Calculated properties

r²SCAN gives Au1 C2 Rb1 in P4/mmm, tetragonal (ε_[001] = -4.5%, uniaxial) a cell length a of 4.495 Å, a c-axis length of 4.958 Å, a mass per unit volume of 5.079 g/cm^3, a mean NN distance of 1.884 Å, a minimum first-shell coordination distance d_min of C of 1.215 Å and a maximum first-shell bond length around carbon of 1.215 Å.
TM gives L12 MnNi₃ (biaxially strained by +1.6% in the (001) plane) a volume per atom of 11.1 Å^3/atom. Measurements on unstrained MnNi3 (Pm-3m) find a volume of 11.60 Å³/atom (diffraction).
r²SCAN gives Ga1 In3 P3 Sb1 in Cm, monoclinic an average nearest-neighbor distance at the 4-coordinate In site of 2.624 Å.
HSE gives Al1 As1 In3 P3 in Pmm2, orthorhombic a calculated E_gap of 1.57 eV.